DFT results

Crystal; Space group; Case; experiment; Method; Remark; Result
AgAl3As2Te2; P-4m2; -; -; Boltzmann equation in r2SCAN+rVV10; -; "r2SCAN BTE coherent share of κ_lat at room temperature 3.30 %; mean relative phonon linewidth at room temperature (dispersion-corrected r2SCAN) 2.0 %"
cubic ordered GaSb0.125As0.875; F-43m, #216; -; -; a fit to the RPA's screening (on r2SCAN's bands); -; inverse screening radius 1.20 Å⁻¹
18R-stannic selenide; R-3m, #166; -; SnSe2 (P-3m1): formation enthalpy = -120 kJ/mol (298 K, thermochemical tables); r2SCAN+rVV10; -; heat of formation -0.44 eV per atom
hexagonal barium hexagallate; P63mc, #186; -; -; r2SCAN meta-GGA; -; magnetization M 0.00 μB/atom
Co; Fm-3m; -; -; Meep, on r2SCAN; -; "wire-grid polarizer extinction ratio at 365 nm 33.1 dB; WGP transmittance at 365 nm 69 %"
orthorhombic PtZr3C; Cmcm, #63; (011)-oriented surface; -; r2SCAN meta-GGA; -; surface energy 1.87 J m⁻²
inverse spinel Ga2FeO4; Imma, #74; -; -; r2SCAN meta-GGA; -; "shear modulus 73 GPa; tensile modulus 195 GPa"
cubic Cu3BaO4; Pm-3n, #223; -; -; r2SCAN+U; -; "shear modulus 61 GPa; tensile modulus 159 GPa"
trigonal Bi2SrO6; P-31m, #162; -; -; BSE on r2SCAN; -; "oxygen K-edge XANES linear dichroic signal 1.71 Mb; redshift of the first oxygen K-edge peak from the conduction band onset by the Bethe-Salpeter equation 0.6 eV"
W6Mo; R-3; (41-50) surface; -; r2SCAN meta-GGA; -; surface energy 3.73 J m⁻²
orthorhombic CoCuSr2N2; Pmmm, #47; -; -; r2SCAN meta-GGA; -; "maximum atomic magnetic moment μ_max 1.41 μ_B; magnetic polarization J 0.00 T; abs(P(EF)) 0.00 %; E(lowest non-FM order) − E(FM) -353 meV per magnetic atom"
orthorhombic InBiS3; Pnma, #62; temperature: 300; -; r2SCAN+rVV10; -; lattice thermal conductivity along [001] at room temperature obtained by solving the BTE with r2SCAN force constants 0.92 W/(m K)
cubic Cr2AgTe4; Fd-3m, #227; -; -; r2SCAN meta-GGA; -; "plasma frequency anisotropy ωp,mid/ωp,max along the principal axes 1; solar absorption efficiency of a flat surface 63 %; light transmittance τv of a layer of thickness 10 nm under daylight illumination 45 %; plasmonic figure of merit −ε′/ε″ at 633 nm 0.00; reflectance at 633 nm 31 %; reflectance difference between polarizations at 633 nm 0 points"
AgBiO3; R-3; -; -; r2SCAN meta-GGA; only rough, in a semimetal; plasma frequency anisotropy ωp,mid/ωp,max along the principal axes 1
monoclinic lanthanum orthovanadate; P21/c, #14; -; volume = 13.91 Å³/atom (diffraction); HSE06+D3; -; average volume per atom 13.5 Å³ per atom
MgHg2CdS4; I-42m; -; -; r2SCAN meta-GGA; -; average volume per atom 25.0 Å³ per atom
tetragonal BiIn2As; I-42d, #122; (102)-oriented surface; -; r2SCAN+rVV10; -; surface energy 0.53 J m⁻²
alpha-Sr2VO4; I4/mmm; -; -; r2SCAN meta-GGA; -; heat of formation -3.04 eV per atom
Mg30ZnSnO32; P4/mmm; -; -; r2SCAN+U; -; "calculated density 3.85 g/cm^3; energy relative to competing phases 65 meV atom⁻¹"
rhombohedral Pr4N3; R-3m, #166; (01-18)-oriented surface; -; DFT (PBEsol); -; electron work function 2.35 eV
monoclinic Ga2Ca3O6; P21, #4; gap: HSE06, wavelength: 205, thickness: 500; -; r2SCAN with independent particles and HSE06's gap, where absorption reaches 1 per μm; by direct transitions alone, 0.25 eV above the indirect gap; threshold energy hν for an absorption coefficient of 1 per micron 4.90 eV
orthorhombic CoNa2GeO4; Pmn21, #31; -; -; r2SCAN+U; -; K0 80 GPa
Li6NBr3; P21/c; -; -; r2SCAN meta-GGA; -; magnetization M 0.00 μB/atom
hexagonal lanthanum heptatantalate; P-6c2, #188; -; -; HSE06 hybrid DFT; -; calculated energy band gap 4.75 eV
monoclinic Al2Fe8Si; C2/m, #12; (20-1)-oriented surface; -; r2SCAN meta-GGA; -; electron work function 4.55 eV
hexagonal InCa3N3; P63/m, #176; (0001)-oriented surface; -; r2SCAN meta-GGA; -; ionization potential 4.10 eV
orthorhombic Sc4O; Cmce, #64; (041)-oriented surface; -; DFT (PBEsol); -; surface energy 1.25 J m⁻²
orthorhombic Pt2ScSi; Cmcm, #63; (112)-oriented surface; -; r2SCAN meta-GGA; -; surface energy 1.66 J m⁻²
orthorhombic ZnCd2S3; Cmc21, #36; -; -; r2SCAN meta-GGA; -; lattice thermal conductivity along the most conductive direction at room temperature (BTE, r2SCAN) 9.04 W/(m K)
β-NaFeO2-type zinc germanium dinitride; -; wavelength: 355, thickness: 2000, diameter: 50, bias: 3, gap: HSE06, bands: semilocal, shift: 0.12; -; a photodiode's simulation (drift-diffusion from r2SCAN and HSE06, with an input set by hand); with an input set by hand; "photodiode cut-off frequency 14.90 GHz; quantum efficiency at a wavelength of 355 nm 98 %; efficiency-bandwidth product 14.58 GHz; photodiode saturation current density 1532.5 A/cm²"
triclinic VBi3O7; P-1, #2; (01-1)-oriented surface; -; r2SCAN+rVV10; -; surface energy 0.61 J m⁻²
pyrite-type MgSe2; -; -; -; r2SCAN+rVV10; -; "calculated density 4.53 g/cm^3; energy relative to competing phases -23 meV atom⁻¹; cohesive energy per atom 3.40 eV per atom"